Formula & Space group & System & Method & Remark & Result & experiment \\
\hline
tetragonal FeO & I4/mmm & using the FeN cell parameters & LDA+U & - & DOS near EF (about ±0.4 eV) 1.095 states/eV per atom; largest single-site spin moment (m_max) 3.637 Bohr magnetons & FeO (Fm-3m): ordered moment = 4.03 μB (for Fe, for the composition Fe₀.₉₉O, at 8 K, by neutron diffraction, on a powder) \\
HgAl2Te4 & P-42m & - & r2SCAN meta-GGA & - & C33 45.81 GPa; C44 20.33 GPa; ν_VRH 0.283; polycrystalline P-wave velocity 3.216 km/s; isotropic aggregate VS 1.769 km/s; Debye temperature from elastic wave velocities 183.3 K & - \\
orthorhombic Co₅NiAl₆ & Cmmm & using the Ru₅NiAl₆ cell parameters & DFT (PBEsol) & - & DOS near EF (about ±0.4 eV) 0.596 states/eV per atom; spin polarisation of the electronic states near the Fermi level 11.04 %; largest single-site spin moment (m_max) 0.488 Bohr magnetons & - \\
orthorhombic SrMgSn₂Se₄ & Cmmm & biaxially strained by +3% in the (100) plane & LAK & doubtful: so small a gap may close between the k-points & computed energy band gap 0.03 eV & - \\
monoclinic Mo₅Cr & C2/m & under uniaxial strain of +0.5% in the [010] direction & MACE-MPA-0 (machine-learned potential) & - & energy difference ΔE with respect to the unstrained lattice 0.457 meV per atom; uniaxial stress (tension positive) 1.937 GPa & - \\
rhombohedral CsLaSTe & R3m & biaxially strained by -3.6% in the (0001) plane & HSE06 hybrid DFT & - & V/N 35.8 Å³/atom & - \\
BaSrSbCl & R3m & - & HSE06 hybrid DFT & - & E_f -1.74 eV atom⁻¹ & - \\
CsEuTe2 & P63/mmc & -1.2% uniaxial strain along [0001] & PBEsol+SOC & - & DOS near EF (about ±0.2 eV) 1.378 states/eV per atom; largest single-site spin moment (m_max) 6.317 Bohr magnetons; largest absolute orbital contribution to an atom's magnetic moment 0.619 Bohr magnetons & - \\
cubic SiCl₄ & I4̄3m & under 2 GPa & r²SCAN+D3(BJ) & - & V/N 27.0 Å³/atom & - \\
monoclinic Zr₄SnSe₁₀ & C2/m & - & GFN1-xTB (tight binding) & doubtful: it relaxed to a cell whose proportions differ from the given one's by over 8% & DOS near EF (about ±0.4 eV) 0.630 states/eV per atom & - \\
chalcopyrite CdGeP₂ & - & +2.4% biaxial (110) strain at constant perpendicular cell length & DFT-LDA & - & median energy of optical excitations 3.134 eV & - \\
rhombohedral Mg₂ZrTiO₆ & R3 & biaxially strained by -1.2% in the (112̄0) plane & r2SCAN meta-GGA & - & computed energy band gap 3.96 eV & - \\
Pb3STe2 & P3m1 & - & HSE12 & - & computed smallest direct gap 1.303 eV & - \\
C6H6IP & P21/m & -2.4% uniaxial strain along [010], other dimensions held & r²SCAN+D3(BJ) & - & electron band mass 1.25 m0 & - \\
tetragonal Hf₂IrGe₂ & P4/mbm & - & vdW-DF-cx & - & DOS near EF (about ±0.2 eV) 0.467 states/eV per atom & - \\
tetragonal HfO & I4₁md & - & AM05 & - & DOS near EF (about ±0.2 eV) 0.202 states/eV per atom; ⟨vF⟩ 2.348 10⁵ m/s & - \\
hexagonal LuAuSi & P6̄m2 & under uniaxial strain of +2.25% in the [0001] direction & MS0 & - & computed energy band gap 0.00 eV & - \\
rhombohedral TiVN₂ & R3̄m & under uniaxial strain of +1.2% in the [112̄0] direction & r2SCAN meta-GGA & - & DOS near EF (about ±0.2 eV) 0.538 states/eV per atom; ⟨vF⟩ 4.613 10⁵ m/s; energy difference ΔE with respect to the unstrained lattice 2.145 meV per atom; uniaxial stress (tension positive) 5.547 GPa & - \\
LaCoC2 & P4/nmm & on the lattice of ScCoC2 & r2SCAN meta-GGA & - & DOS near EF (about ±0.2 eV) 0.335 states/eV per atom & - \\
monoclinic NiRuGe₂ & P2₁/m & - & r2SCAN meta-GGA & - & V/N 13.7 Å³/atom & - \\
orthorhombic NbAg₂ & Immm & - & HSE06 hybrid DFT & without LO-TO splitting & top zone-centre optical mode 173 cm^-1 & - \\
monoclinic PbCdSn₂Te₄ & P2/m & - & HSE06 hybrid DFT & - & computed energy band gap 0.00 eV & - \\
tetragonal Ti₄Ag₃AuHg₈ & I4/mmm & - & MACE-MPA-0 (machine-learned potential) & without LO-TO splitting & top zone-centre optical mode 170 cm^-1 & - \\
cubic LuLa₃O & Pm3̄m & - & LDA (VWN) & - & DOS near EF (about ±0.4 eV) 0.936 states/eV per atom & - \\
hexagonal Zr₄TlCdC₂ & P6̄m2 & - & DFT (PBEsol) & - & V/N 18.0 Å³/atom & - \\
WRhCoCu & F-43m & on the lattice of NbRhCoCu & r2SCAN meta-GGA & - & C12 222.1 GPa; C44 110.8 GPa; largest single-site spin moment (m_max) 1.391 Bohr magnetons; ν_VRH 0.413 & - \\
tetragonal MgAu₅P & P4/mmm & - & LAK & doubtful: it includes the strain energy of another functional's geometry & E_f -0.02 eV atom⁻¹ & - \\
trigonal InSb₄Te₇ & P3̄m1 & biaxially strained by +1.6% in the (0001) plane & OFR2 & - & DOS near EF (about ±0.4 eV) 0.263 states/eV per atom & - \\
monoclinic Au₂Ag₂Ga & C2/c & - & r2SCAN meta-GGA & - & computed energy band gap 0.00 eV & - \\
monoclinic TiTaO₄ & P2/c & - & LAK & - & total magnetic moment per atom 0.17 μB/atom & - \\
monoclinic C₂₂H₁₇N & C2 & - & TPSSh & - & computed smallest direct gap 3.595 eV & - \\
KBrF6 & R-3m & - & PET-MAD-S 1.6 (machine-learned potential) & - & B0 21 GPa & - \\